HSE06 predicts that YScGa4N6 [Cm] (+2.4% biaxial strain in the (001) plane) has a computed Eg (direct) of 3.353 eV.

PBE+D3(BJ) predicts that WS2 [P63/mmc] (pressure: 2 GPa) has a cell volume per atom of 16.9 Å³/atom. In experiments on WS2 (P63/mmc) at ambient pressure, the volume is 17.68 Å³/atom (diffraction).

MACE-MPA-0 (machine-learned potential) predicts that PtAgCuAl [Pmmm] (under uniaxial strain of -1% in the [010] direction) has a strain-induced change in total energy of 0.368 meV/atom and a σ (uniaxial, tension positive) of -0.785 GPa.

PBEsol predicts that H2InFeSe4 [Pm] has a mean first-shell distance ⟨R⟩ for the Se site of 2.219 Å.

r2SCAN+rVV10 predicts that ordered In0.5Ga0.5Se [P3m1] (under uniaxial strain of +1.5% in the [11-20] direction) has an electron effective mass m* of 0.10 m₀.

GW (G₀W₀@PBE) predicts that WMoS2Se2 [Cm] has a computed Eg (direct) of 1.687 eV. As measured, WMoS2Se2 (alloy, P63/mmc) has an optical gap of 1.74 eV (nanostructure, UV-Vis absorbance).

PET-MAD-S 1.6 (machine-learned potential) predicts that Ge7S2Se5 [C2/m] (remark: without LO-TO splitting) has a maximum zone-center phonon frequency (no LO-TO splitting) of 206 cm⁻¹.

LDA gives TaWS3Se [P3m1] (remark: doubtful: it includes the strain energy of another functional's geometry) an E_f of -1.00 eV atom⁻¹.

r2SCAN+D3(BJ) predicts that Ca2LuTaO6 [P4/mmm] (remark: without LO-TO splitting) has a maximum zone-center phonon frequency (no LO-TO splitting) of 868 cm⁻¹.

optB88-vdW predicts that AuInNCl [R3m] has an E_f of 0.04 eV atom⁻¹.

PBE+D3(BJ) gives Ca2Cl3Br [P3m1] a wavenumber of the lowest-lying optical phonon at the Brillouin zone centre (negative if imaginary) of 28.92 cm⁻¹ and a mean high-frequency relative permittivity of 2.907.

SevenNet-0+D3(BJ) (machine-learned potential) predicts that 2H-SnS2 ((0001) in-plane biaxial strain of +2.4%, no out-of-plane cell relaxation) has a strain-induced change in total energy of 10.94 meV/atom and an average in-plane normal stress (+ tensile, − compressive) of 3.061 GPa.